DFT results

| crystal | space group | case | functional | computed band gap [eV] | experiment |
|---|---|---|---|---|---|
| Sr3AlAs3 | Cmce, No. 64 | - | HSE06@PBE | 1.66 | - |
| Sn3SiO8 | R-3, No. 148 | - | GW (G0W0@PBE) | 2.60 | - |
| YRe2SiC | Cmcm | at 8 GPa | optB86b-vdW | 0.00 | - |
| trigonal tellurium | P3121, No. 152 | - | DFT-PBE | 0.17 | band gap 0.33 eV |